{"compound": "BaOsF6", "space_group": "R-3", "method": "SevenNet-l3i5 (machine-learned potential)", "G_Hill [GPa]": 17.10, "VRH-averaged elastic modulus E [GPa]": 43.58, "c11 [GPa]": 52.56, "c12 [GPa]": 18.07, "c13 [GPa]": 17.44, "c33 [GPa]": 83.80}
{"compound": "silver gallium disulfide (AgGaS2)", "space_group": "P3m1, #156", "system": "ε_[11-20] = +1.5%, uniaxial", "method": "LDA", "remark": "doubtful: the cells may differ in a second way, such as a distortion that only some of them made, so their differences needn't come from the stated change", "electron effective mass [m_e]": 0.28}
{"compound": "antiperovskite FeCo3N", "method": "SCAN", "electronic density of states near the Fermi level (within about 0.2 eV) [states/eV per atom]": 0.586, "DOS spin polarization near EF [%]": -73.19, "largest on-site spin moment [μB]": 3.223}
{"compound": "K5CuAs2", "space_group": "R-3m", "method": "HSE06", "calculated minimum direct energy gap [eV]": 1.442}
{"compound": "MgPt2", "space_group": "Fd-3m, #227", "method": "HSE06", "calculated energy gap [eV]": 0.00}
{"compound": "Nb5Ir", "space_group": "Cmmm, #65", "method": "LDA (VWN)", "electronic density of states near the Fermi level (within about 0.2 eV) [states/eV per atom]": 0.608}
{"compound": "Ti4WCu3", "space_group": "P4/mmm, #123", "method": "PBEsol", "volume [Å3/atom]": 14.5}
{"compound": "Al5Ga2P6As", "space_group": "R3m", "system": "at 2 GPa", "method": "HSE06", "volume [Å3/atom]": 20.3}
{"compound": "Rb4HfSe4", "space_group": "I-42m, #121", "system": "under biaxial strain of +2.25% in the (001) plane, other dimensions fixed", "method": "MACE-MPA-0 (machine-learned potential)", "energy relative to the unstrained structure [meV atom⁻¹]": 4.852, "direction-averaged in-plane stress σip (positive for tension) [GPa]": 0.668}
{"compound": "Nb2Mo2CN3", "space_group": "P3m1, #156", "system": "ε_[0001] = -1.2%, uniaxial", "method": "PBEsol", "volume [Å3/atom]": 10.3}
{"compound": "C28H16S2", "space_group": "P21/c, #14", "system": "under 3 GPa pressure", "method": "HSE06+D3(BJ)", "wavenumber of the lowest-lying optical phonon at the Brillouin zone centre (negative if imaginary) [cm-1]": 26.94}
{"compound": "PrNi5", "space_group": "P6/mmm", "system": "+1.6% biaxial strain in the (0001) plane", "expt.": "unstrained PrNi5 (CaCu5 type, P6/mmm): density 8.55 g/cm³ (X-ray density from lattice constants); unstrained PrNi5 (P6/mmm): a = 4.958, c = 3.98 Å (diffraction)", "method": "PBEsol", "a [Å]": 4.864, "unit-cell edge length c [Å]": 3.893, "mass density [g/cc]": 9.044, "mean distance to the closest neighbouring atom [Å]": 2.468, "minimum first-shell coordination distance d_min of Pr [Å]": 2.808, "first-shell Pr bond distance (max.) [Å]": 3.115}
{"compound": "CuMg3O4", "space_group": "R-3m", "method": "vdW-DF-C09", "remark": "doubtful: it includes the strain energy of another functional's geometry", "E_form [eV atom⁻¹]": -2.35}
{"compound": "BaAg2As2", "space_group": "I4/mmm, #139", "expt.": "volume 23.02 Å³/atom (295 K, diffraction)", "method": "TPSS", "volume [Å3/atom]": 23.4}
{"compound": "BaSc2FeO6", "space_group": "R-3, #148", "system": "under +2.25% shear between [0001] and [1-100]", "method": "LDA", "total magnetic moment per atom [μB per atom]": 0.20}
{"compound": "Mo4SeTe7", "space_group": "Pm, #6", "method": "r²SCAN+rVV10", "harmonic average of the effective mass of holes over crystal directions [m_e]": 1.590}
{"compound": "Y3Te2Se2", "space_group": "C2/m, #12", "method": "PET-OMat-S (machine-learned potential)", "G_Hill [GPa]": 27.62, "VRH-averaged elastic modulus E [GPa]": 68.19, "Poisson's ratio (Hill)": 0.234, "polycrystalline P-wave velocity [km s⁻¹]": 3.833, "polycrystalline transverse sound velocity [km s⁻¹]": 2.258, "Debye characteristic temperature from elastic data [K]": 240.4}
{"compound": "MoFeGa", "space_group": "Imm2, #44", "system": "120° spiral magnetic order", "method": "optB86b-vdW", "electronic density of states near the Fermi level (within about 0.4 eV) [states/eV per atom]": 0.734, "largest on-site spin moment [μB]": 0.021}
{"compound": "RuPt4NiSi4", "space_group": "Amm2, #38", "method": "PBEsol", "volume [Å3/atom]": 14.1}
{"compound": "Zr3Ti2VPd2", "space_group": "C2, #5", "method": "r²SCAN", "E_form [eV atom⁻¹]": -0.25}
{"compound": "FeCu4S5", "space_group": "I-4, #82", "method": "MACE-MPA-0 (machine-learned potential)", "E_form [eV atom⁻¹]": -0.27}
{"compound": "IrCu5", "space_group": "R32", "system": "-1.5% biaxial strain in the (10-10) plane", "method": "r²SCAN", "volume [Å3/atom]": 11.9}
{"compound": "Ag4Ga4SeSTe6", "space_group": "Pm, #6", "system": "at the lattice parameters of In4Ga4SeSTe6", "method": "BEEF-vdW", "electronic density of states near the Fermi level (within about 0.4 eV) [states/eV per atom]": 0.316}
{"compound": "NaIn2GaI4", "space_group": "P2/m, #10", "method": "r²SCAN", "E_form [eV atom⁻¹]": -0.81}